Calculated properties

At the GGA-PBEsol level, bcc wolfram shows a K0 of 324 GPa. As measured, it has a bulk modulus of 323.2 GPa (300 K).

At the r2SCAN+SOC level, a BaCuSeF(100) slab [P4/nmm, no. 129] (6.2 Å thick film) (remark: doubtful: it includes the strain energy of another functional's geometry) shows a surface energy γ of 0.5 J m-2.

At the r²SCAN level, Ta4CdC2P [Amm2, no. 38] shows an a-axis lattice constant of 12.92 angstrom, a cell parameter along the b axis of 3.231 angstrom, a c lattice constant of 5.595 angstrom, a calculated density of 12.67 g cm⁻³, a mean nearest-neighbour (NN) spacing of 2.338 angstrom and a mean nearest-neighbour (NN) distance of phosphorus for a coordination number of 6 of 2.531 angstrom.

At the vdW-DF level, an intermetallic Hf4CuZn(110) slab [P4/mmm, no. 123] (8.9 Å thick film) (remark: doubtful: it includes the strain energy of another functional's geometry) shows a surface energy γ of 2.0 J m-2.

At the optB88-vdW level, an intermetallic Ta4Mo3(0001) slab [R-3m, no. 166] (6.5 Å thick film) (remark: doubtful) shows a D(E) averaged from about 0.2 eV below to about 0.2 eV above EF of 1.287 states/eV per atom.

At the r²SCAN level, a neutral Os monovacancy in CsCl-type osmium monosilicide (32-atom host supercell) shows a mean outward relaxation of the nearest neighbours around the defect of -0.123 angstrom and a largest displacement of a host atom of 0.123 angstrom.

According to r2SCAN+SOC, an intermetallic SrLaAgIn(110) slab [F-43m, no. 216] (11.0 Å thick film) has a vacuum work function of 2.9 eV.

At the r²SCAN level, SrCuSb [P63/mmc] shows an a-axis lattice constant of 4.514 angstrom, a c lattice constant of 8.899 angstrom, a calculated density of 5.773 g cm⁻³, a mean nearest-neighbour (NN) spacing of 2.880 angstrom and a smallest interatomic separation of 2.606 angstrom. Measurements on SrCuSb (P63/mmc) find a = 4.52, c = 8.81 Å (single crystal, single-crystal X-ray photographs).

According to r2SCAN+rVV10, a freestanding sheet of 2H-cadmium diiodide [P-3m1, no. 164] (N = 3 layers) has a mean nearest-neighbour (NN) spacing of 3.001 angstrom, a z_max − z_min of the atomic positions of 17.35 angstrom and an average interlayer distance d of 6.946 angstrom.

According to vdW-DF3-opt2, the (110) surface of LaNi3Zn2 [Cmcm] (18.4 Å film) has a D(E) averaged from about 0.2 eV below to about 0.2 eV above EF of 0.629 states/eV per atom.

At the OFR2 level, a neutral W vacancy in WMo5N3 [P3m1] (36-atom cell, from the pure elements) (remark: doubtful: it includes the strain energy of another functional's geometry) shows an E_f of 1.9 eV.

According to PET-MAD-S 1.6 (machine-learned potential), a neutral Rh monovacancy (12-fold site) in ZrRh5P (zirconium rhodium phosphide) [P4/mmm, no. 123] (28-atom host supercell, chemical potentials taken from the elemental phases) has an E_f of 1.5 eV.